We ran AM05+U on Bi substituting for Ni (site 1 of 2) in BaNi4O8 (R-3m) (25% Bi) and found that its density of states N(E) averaged over approximately E$_F$ ± 0.4 eV is 0.055 states/eV per atom, its spin polarisation of the electronic states near the Fermi level is 99.89 %, its total spin magnetic moment of the cell is 3 μB and its maximum local spin moment is 1.061 μB.

When Pd at the Al position in CsCl-type IrAl (1 in 16) is calculated with SG4, the density of states N(E) averaged over approximately E$_F$ ± 0.4 eV is 0.234 states/eV per atom.

When Sn at the Sb position (3-fold site) in Sb$_2$AsSe$_2$ (C2/m) (1 in 12) is calculated with rVV10, the substitutional energy is 0.17 eV.

When Ca$_4$ZnCdSi$_2$ (P4/mmm) is calculated with WC (remark: doubtful: it includes the strain energy of another functional's geometry), the ΔE$_{mix}$ vs. Fm$\bar{3}$m Ca$_2$ZnSi and Fm$\bar{3}$m Ca$_2$CdSi is 0.868 meV per atom.

We ran GGA-PBEsol on a (11$\bar{2}$0) slab of Fe$_2$Co (P$\bar{6}$m2) (6.1 Å film) (remark: doubtful) and found that its electron work function is 4.30 eV.

We ran r²SCAN+rVV10 on a neutral Co vacancy in CoPtNi2 (I-4m2) (32-atom cell, from the pure elements) (remark: doubtful: it includes the strain energy of another functional's geometry) and found that its energy of formation is 1.39 eV.

When AuGaTe$_2$ (Ibam) is calculated with PET-OMAD-S+D3(BJ) (machine-learned potential) (remark: doubtful: it relaxed to a cell whose proportions differ from the given one's by over 8%), the compression modulus is 39 GPa.

We ran DD-r²SCANH on SrCaPb2Te4 (P2/m) and found that its calculated widest band gap in the vicinity of the Fermi level is 2.368 eV and its calculated ε(lowest unoccupied) − ε(highest occupied) is 2.368 eV.

When a (110) slab of Ti$_3$Mo$_2$Al (P4/mmm) (9.1 Å film) is calculated with SCAN+rVV10, the density of states N(E) averaged over approximately E$_F$ ± 0.2 eV is 1.087 states/eV per atom.

When AgInTe$_2$ (P2$_1$) is calculated with MACE-MPA-0 (machine-learned potential), the E$_f$ is -0.29 eV per atom. When AgInTe2 (I-42d) is measured, the formation enthalpy is -115.1 kJ/mol (powder, 298 K, solid-state EMF at 420-489 K).

We ran MACE-MPA-0 (machine-learned potential) on Ag6GeSO8 (I41/amd) and found that its volume is 14.7 Å^3/atom. In experiments on it, the volume is 14.42 Å³/atom (diffraction).

When Ca$_2$Pt$_4$Zn$_3$Ga (P$\bar{4}$m2) is calculated with GGA-PBEsol, the density of states N(E) averaged over approximately E$_F$ ± 0.4 eV is 0.334 states/eV per atom.

We ran DFT-LDA on CoPtNi$_3$ (R3m) and found that its density of states N(E) averaged over approximately E$_F$ ± 0.2 eV is 1.388 states/eV per atom, its spin polarisation of the electronic states near the Fermi level is -72.89 % and its maximum local spin moment is 1.683 μB.

When Au at the Ag position (next to 11 Ag and 1 Al) in Ag$_6$Al (C2/m) (1 in 24) is calculated with HSE06 hybrid DFT, the density of states N(E) averaged over approximately E$_F$ ± 0.4 eV is 0.234 states/eV per atom.

We ran GGA-PBEsol on SiGe (Imm2) and found that its calculated widest band gap in the vicinity of the Fermi level is 0.392 eV and its calculated ε(lowest unoccupied) − ε(highest occupied) is 0.392 eV. When Si0.5Ge0.5 (alloy, amorphous) is measured, the optical gap is 1.45 eV (film, hydrogenated a-Si,Ge:H, about 50 at.% Ge, glow discharge, Tauc plot).

When Au at the Ge position (site 4 of 5) in SnGe$_5$SeTe$_5$ (P1) (1 in 10) is calculated with GGA-PBEsol, the unit cell dimension a is 4.126 Å, the b is 7.200 Å, the cell length c is 11.20 Å, the avg. dopant–NN distance (6 neighbors) is 2.949 Å and the relative change in volume per atom is -2.587 %.